[PET-OMAD-S+D3(BJ) (machine-learned potential)] B4AsN3 (P-43m): V/N = 7.6 Å3/atom
[SevenNet-l3i5 (machine-learned potential)] Pt2La3 (R-3): V/N = 28.1 Å3/atom
[rev-vdW-DF2] α-GeSe: V/N = 23.6 Å3/atom [experiment: volume 22.57 Å³/atom (diffraction)]
[DFT-PBEsol] PtTe (R-3m): V/N = 22.3 Å3/atom [experiment: volume 22.65 Å³/atom (diffraction)]
[DFT-PBEsol] Al2In3N5 (Cm): V/N = 13.3 Å3/atom
[DFT-r2SCAN] ZnO (F-43m): V/N = 11.8 Å3/atom [experiment: ZnO (P63mc): volume 11.80 Å³/atom (diffraction)]
[MACE-MPA-0 (machine-learned potential)] Ca4Sb2Se (P-6m2): V/N = 35.1 Å3/atom
[PET-OMat-S (machine-learned potential)] Ga4In2As5N (Cm): V/N = 23.2 Å3/atom
[PBE+D3(BJ)] Al2TeSe (R3m): V/N = 27.3 Å3/atom
[DFT-PBE] InScN2 (P3m1): V/N = 15.2 Å3/atom
[MACE-MPA-0 (machine-learned potential)] Sn2TiHfS8 (C2/m): V/N = 23.0 Å3/atom
[DFT-PBEsol] Al2ScInO6 (Cm) (remark: doubtful: it relaxed to a cell whose proportions differ from the given one's by over 8%): V/N = 10.8 Å3/atom
[SevenNet-l3i5 (machine-learned potential)] Cu2Pt (P-3m1): V/N = 13.4 Å3/atom
[PET-MAD-S 1.6 (machine-learned potential)] GaAlAs2 (P3m1): V/N = 22.9 Å3/atom
[DFT-PBEsol] Sr3Ca4 (Cm): V/N = 45.2 Å3/atom
[DFT (LDA)] M'-type TaYO4: V/N = 11.8 Å3/atom [experiment: volume 12.25 Å³/atom (diffraction)]